Computed values

ordered In0.5Ga0.5N (P3m1) was studied in r2SCAN0, where its computed minimum vertical band gap equals 2.167 eV. Experimentally, In0.5Ga0.5N (alloy, wurtzite, P63mc) has a band gap of 1.75 eV (film, 295 K, optical absorption).
wurtzite zinc monosulfide was studied in HSE06@PBE, where its computed minimum vertical band gap equals 3.213 eV. In the lab, it shows a band gap of 3.91 eV (2H, 2 K, gap at Gamma).
O8SnTi3 (P3m1) was studied in HSEsol, where its computed minimum vertical band gap equals 4.954 eV.
Ca2O6TiZr (P4mm) was studied in PBE, where its computed minimum vertical band gap equals 3.118 eV.
Within PBE, SnSe2 (Ibam) is found to have a computed minimum vertical band gap of 1.371 eV. When SnSe2 (P-3m1) is measured, the smallest direct gap is 1.62 eV (optical measurement).
Within PBE+D2, Ti2N2ClBr (Pmm2) (-1.5% biaxial strain in the (001) plane) is found to have a computed minimum vertical band gap of 0.697 eV.
Within HSE06@PBE, Pb3SeTe2 (P-3m1) (at 3 GPa) is found to have a computed minimum vertical band gap of 0.835 eV.
CdHgSeTe (R3m) was studied in HSE06, where its computed minimum vertical band gap equals 0.166 eV.